| crystal | symmetry | case | theory | remark | result | observed |
|---|---|---|---|---|---|---|
| HfSnSeTe$_{3}$ | Pm, no. 6 | - | rVV10 | - | formation enthalpy -0.50 eV atom⁻¹ | - |
| rubidium sodium manganese oxide RbNa$_{2}$MnO$_{4}$ | I$\bar{4}$, no. 82 | fixed RbNa$_{2}$ReO$_{4}$ cell | DFT-r2SCAN | - | largest atomic spin magnetic moment 1.701 μB | - |
| Fe2Rh3Ge | P-3m1 | on the lattice of Fe2Co3Ge | r2SCAN-L | - | density of states N(E) averaged over approximately E$_{F}$ ± 0.4 eV 0.782 states/eV per atom; spin polarisation of the electronic states near the Fermi level -63.44 %; largest atomic spin magnetic moment 2.864 μB | - |
| C$_{6}$H$_{6}$BFO$_{2}$ | P2$_{1}$/c, no. 14 | under biaxial strain of -1% in the (010) plane | RS-DDH | - | calculated minimum direct energy gap 6.614 eV | - |
| Cu$_{2}$ZnGeTe$_{4}$ | Aem2, no. 39 | - | DFT-r2SCAN | - | formation enthalpy -0.19 eV atom⁻¹ | - |
| C$_{4}$H$_{20}$Cl$_{6}$Ir$_{2}$O$_{6}$ | P$\bar{1}$, no. 2 | - | r2SCANh | - | calculated minimum direct energy gap 3.438 eV | - |
| Hg$_{2}$Mn$_{2}$SeTe$_{3}$ | P3m1, no. 156 | - | DFT-PBEsol | - | density of states N(E) averaged over approximately E$_{F}$ ± 0.2 eV 0.214 states/eV per atom; spin polarisation of the electronic states near the Fermi level -54.30 %; largest atomic spin magnetic moment 4.255 μB | - |
| zirconium titanium tungsten nitride Zr$_{2}$TiWN$_{4}$ | C2/m, no. 12 | - | DFT-PBEsol | - | formation enthalpy -1.49 eV atom⁻¹ | - |
| copper manganese oxide CuMnO$_{2}$ | P$\bar{1}$, no. 2 | uniaxially strained by -0.5% along [100] | DFT-PBEsol | - | calculated bandgap energy 0.62 eV | - |
| HoTeH | P$\bar{6}$m2, no. 187 | - | PET-OMat-S (machine-learned potential) | not the ground state; without LO-TO splitting | highest phonon wavenumber at q = 0 (without LO–TO splitting) 901 cm^-1 | - |
| Al$_{4}$GaNP$_{4}$ | Imm2, no. 44 | uniaxially strained by -1% along [001] | DFT-r2SCAN | - | unit-cell parameter a 3.750 angstrom; unit-cell edge length b 18.83 angstrom; unit-cell parameter c 5.144 angstrom; density 2.885 g/cm3; mean nearest-neighbour distance 2.185 angstrom; shortest Ga–neighbor distance in the first coordination shell 2.171 angstrom | - |
| copper iridium chloride CuIrCl$_{6}$ | C2/m, no. 12 | - | rev-vdW-DF2 | - | volume 22.0 Å^3/atom | - |
| Hf$_{6}$P$_{2}$As | P$\bar{6}$2m, no. 189 | - | DFT-PBEsol | - | density of states N(E) averaged over approximately E$_{F}$ ± 0.2 eV 0.680 states/eV per atom | - |
| Cd3PbSe4 | Pm-3m | on the lattice of Cd3PbS4 | DFT-PBEsol | - | calculated bandgap energy 0.00 eV | - |
| PbGe3Te4 | R3m | at 2 GPa | DFT-r2SCAN | - | strong optical absorption onset E$_{onset}$ at 10 μm⁻¹ 1.101 eV; optical reflectivity at a wavelength of 589 nm 60.16 %; index of refraction at 589 nm 5.088; extinction coefficient at 589 nm 3.744; index of refraction at 193 nm 0.972; extinction coefficient at 193 nm 1.968 | - |
| V-W compound VW$_{3}$ | Immm, no. 71 | under biaxial strain of -1.6% in the (010) plane | MS-B86bl | - | density of states N(E) averaged over approximately E$_{F}$ ± 0.2 eV 0.400 states/eV per atom; average v$_{F}$ 7.211 10⁵ m/s | - |
| Ti$_{4}$CrC$_{2}$N$_{3}$ | I4mm, no. 107 | - | DFT-r2SCAN | not the ground state; doubtful | volume 9.6 Å^3/atom | - |
| vanadium sulfide V$_{5}$S$_{4}$ | I4/m, no. 87 | - | DFT-PBEsol | - | density of states N(E) averaged over approximately E$_{F}$ ± 0.2 eV 0.620 states/eV per atom | - |
| magnesium beryllium manganese telluride MgBeMn$_{2}$Te$_{4}$ | Cm, no. 8 | uniaxially strained by +3% along [010] | PBEsol+DMFT | - | largest paramagnetic-state d-shell local moment at long times 4.756 μB; maximum instantaneous local moment of a d shell 4.782 μB | - |
| SrHfGe$_{2}$O$_{6}$ | F$\bar{4}$3m, no. 216 | - | DFT-r2SCAN | - | formation enthalpy -2.41 eV atom⁻¹ | - |
| Sr-Pd-Au compound Sr$_{4}$PdAu$_{3}$ | Pmm2, no. 25 | - | MACE-MPA-0 (machine-learned potential) | - | formation enthalpy -0.75 eV atom⁻¹ | - |
| HfSiO4 | F-43m | - | GW (G0W0 from HSE06) | - | calculated bandgap energy 7.61 eV | HfSiO4 (amorphous): band gap 6.0 eV |
| hexagonal-diamond Ge | P63/mmc | - | DFT-PBEsol | - | volume 22.8 Å^3/atom | Ge (Fd-3m): volume 22.63 Å³/atom (298 K, diffraction) |
| rubidium scandium sulfide RbScS$_{2}$ | P6$_{3}$/mmc, no. 194 | - | DFT-PBEsol | - | calculated bandgap energy 1.66 eV | - |
| PbGaF5 | C2/c | - | SOGGA | - | volume 15.9 Å^3/atom | - |
| InBAsSb | P4/mmm, no. 123 | - | PET-MAD-S 1.6 (machine-learned potential) | - | frequency of the lowest Γ-point optical mode (negative values denote imaginary frequencies) -366.1 cm^-1 | - |
| Ge$_{6}$S$_{3}$Se$_{2}$Te | Cm, no. 8 | under biaxial strain of -1.2% in the (001) plane | DFT-HSE06 | - | calculated bandgap energy 0.33 eV | - |
| indium copper titanium sulfide In$_{2}$CuTiS$_{4}$ | Amm2, no. 38 | fixed In$_{2}$CuMnS$_{4}$ cell | DFT-PBEsol | - | calculated bandgap energy 0.00 eV | - |
| Ti | R$\bar{3}$m, no. 166 | uniaxially strained by -0.8% along [1$\bar{1}$00] | AM05 | - | density of states N(E) averaged over approximately E$_{F}$ ± 0.2 eV 1.266 states/eV per atom; average v$_{F}$ 2.680 10⁵ m/s | - |
| C$_{3}$H$_{5}$AuIN | P2$_{1}$/m, no. 11 | - | DD-RSH-CAM | - | calculated minimum direct energy gap 5.833 eV | - |
| AgCuPS$_{4}$ | I$\bar{4}$, no. 82 | +1.5% biaxial (001) strain at constant perpendicular cell length | DFT-r2SCAN | - | calculated bandgap energy 0.00 eV | - |
| silver nickel vanadium sulfide AgNi$_{2}$VS$_{4}$ | P$\bar{4}$2m, no. 111 | - | N12 | doubtful: it includes the strain energy of another functional's geometry | formation enthalpy -0.50 eV atom⁻¹ | - |